Simulation summary

CaNbO2 in R-3m / PBEsol+SOC / density of states N(E) averaged over approximately E_F ± 0.4 eV: 0.291 states/eV per atom
HfTaO4 in P4/nmm / PBEsol (remark: doubtful: the average over energy may be far from the value at the Fermi level itself, and can even change the other way) / density of states N(E) averaged over approximately E_F ± 0.4 eV: 0.653 states/eV per atom
ZnH12TeO9 in R3 / PBEsol / bulk modulus B_0: 43 GPa
MgCuGaTe3 in Cm / HSE06 / calculated minimum direct band gap: 1.241 eV / arithmetic mean of the Voigt and Reuss shear moduli: 19.87 GPa / Hill Young's modulus E_H: 51.98 GPa / Poisson's ratio (Voigt–Reuss–Hill average): 0.308 / longitudinal sound speed in the polycrystalline material: 3.770 km s⁻¹ / polycrystalline transverse sound velocity: 1.986 km s⁻¹
La2TbAg in P4/mmm / HSE06 (remark: doubtful: it includes the strain energy of another functional's geometry) / energy difference ΔE with respect to the I4/mmm phase: 3.96 meV per atom
Co5WSi4 in P4/mmm / HSE12s (remark: doubtful) / V/N: 11.3 A^3/atom
C12H12N2Se2 in P-1 / rVV10 (remark: doubtful) / hole conductivity effective mass (directional harmonic mean): 1.816 m0
CoPt2Pd5 in I4/mmm, spin polarization neglected / r2SCAN / unit cell dimension a: 3.882 angstrom / lattice constant c: 15.38 angstrom / density: 14.06 g/cm^3 / ⟨d_NN⟩: 2.693 angstrom
ZnO in F-43m / HSE06+BSE / median energy of optical transitions: 7.830 eV
TiCrAs2 in Pmc2_1 / PET-OMat-S (machine-learned potential) / min. optical phonon freq. at Γ (imag. as negative): 81.47 1/cm
Co2NiPd in P4/nmm / PBEsol / V/N: 11.5 A^3/atom
La3Mn2N3P2 in I4/mmm / HSE06 / V/N: 15.6 A^3/atom
Pd3Al in Fm-3m / PET-MAD-S 1.6 (machine-learned potential) (remark: without LO-TO splitting) / top zone-centre optical mode: 222 1/cm
hexagonal La2O3 in P-3m1, +2.4% shear strain between [0001] and [1-100] / DD-PBE0 / calculated band-gap energy: 5.68 eV [measured: unstrained La2O3 (P-3m1): band gap 5.5 eV]
CSe2 in P42/mnm / r²SCAN+D4 / V/N: 31.2 A^3/atom
In3CuO in P4/mbm / LDA / C11: 47.19 GPa / C12: 104.8 GPa / C13: 59.37 GPa / C33: 110.4 GPa / C44: -15.40 GPa
Al2TaN3O in Immm / RPA@r²SCAN / E_form: -0.55 eV per atom
C2H2N6O4 in P2_1/c / SevenNet-0+D3(BJ) (machine-learned potential) (remark: doubtful: it relaxed to a cell whose proportions differ from the given one's by over 8%) / min. optical phonon freq. at Γ (imag. as negative): 36.96 1/cm
Sr3Cd2SnGe in C2/c / PET-OMat-S (machine-learned potential) / arithmetic mean of the Voigt and Reuss shear moduli: 13.91 GPa / Hill Young's modulus E_H: 36.19 GPa / Γ-point frequency of the computational cell's topmost phonon branch: 165.1 1/cm / relative energy vs. Imm2 ordering: 0.256 meV per atom / Poisson's ratio (Voigt–Reuss–Hill average): 0.300 / longitudinal sound speed in the polycrystalline material: 3.138 km s⁻¹
TiCo2Al5 in P2/m / rMS-RPBEl / density of states N(E) averaged over approximately E_F ± 0.2 eV: 0.543 states/eV per atom
NiAg3 in P6_3/mmc / SCAN (remark: doubtful: it includes the strain energy of another functional's geometry) / E_form: 0.23 eV per atom
antimony trioxide (Sb2O3) in P2_1/m, under an applied pressure of 6 GPa / r²SCAN+D3(BJ) / calculated minimum direct band gap: 2.715 eV [measured: Sb2O3 (Pccn): optical gap 3.32 eV (taking the transition as direct, at an unstated temperature, by diffuse reflectance, on a powder)]
MgSn2I6 in C2/m / r²SCAN+rVV10 / E_form: -1.01 eV per atom
Cd2Hg2SeTe3 in Amm2 / r2SCAN / E_form: -0.39 eV per atom